DFT results

KAlC2N4 (space group #122) was studied in HSE06, where its theoretical minimum direct band gap equals 6.15 eV.
BiHgLi (space group #216) was studied in r2SCAN, where its E_form equals -0.27 eV per atom.
Al3ScC3 (space group #194) was studied in HSE06, where its theoretical electronic band gap equals 0.74 eV.
Cs2GeI4 (space group #63) was studied in PBE, where its CBM effective mass equals 0.20 m0.
As measured, Mo2N (I41/amd) has a volume of 11.76 Å³/atom (diffraction). dimolybdenum nitride (Mo2N) (space group #194) was studied in r2SCAN, where its atomic volume equals 12.0 Å3/atom.
Within r2SCAN, Nb3GaC2 (space group R3m) is found to have a total magnetic moment per atom of 0.00 μ_B/atom.
Within r²SCAN+rVV10, europium ditelluride (EuTe2) (space group #129) is found to have a ρ_calc of 7.30 g/cm3, a formation energy with respect to competing phases of -25 meV per atom, an atomization energy per atom of 3.81 eV per atom and a density of states at the Fermi energy of 1.07 per eV per atom.
Within r²SCAN+D4, ZrBrCl2 (space group #63) is found to have an E_form of -1.94 eV per atom.